DFT results

compound, symmetry, theory, result, experimental value
AgGeSiTe4, "P2/c, #13", r2SCAN+rVV10, V/N 31.0 Å³ per atom, -
antiperovskite Co3SnC, -, GGA-PBEsol, shear modulus G 81 GPa; E-modulus 219 GPa, -
Si13CO28, I-4, PBE0, magnetic moment per atom 0.00 μB/atom, -
Co5Al, "Cmmm, #65", r²SCAN, computed bandgap energy 0.00 eV, -
CoCO3, "R-3c, #167", r2SCAN+U, V/N 9.4 Å³ per atom, volume 9.39 Å³/atom (diffraction)
TiMnRuAl, "F-43m, #216", r2SCAN+rVV10, maximum magnetic moment on an individual atom 3.06 μ_B; μ_0M 0.00 T; abs((N_↑ − N_↓)/(N_↑ + N_↓)) at E_F 0.00 %; energy of the lowest non-ferromagnetic order relative to the ferromagnetic state -31 meV per magnetic atom, -
Hg2MnF6, C2/c, r2SCAN+U+rVV10, heat of formation -2.06 eV per atom, -
Be15Al4O21, "Cm, #8", HSE, V/N 7.4 Å³ per atom, -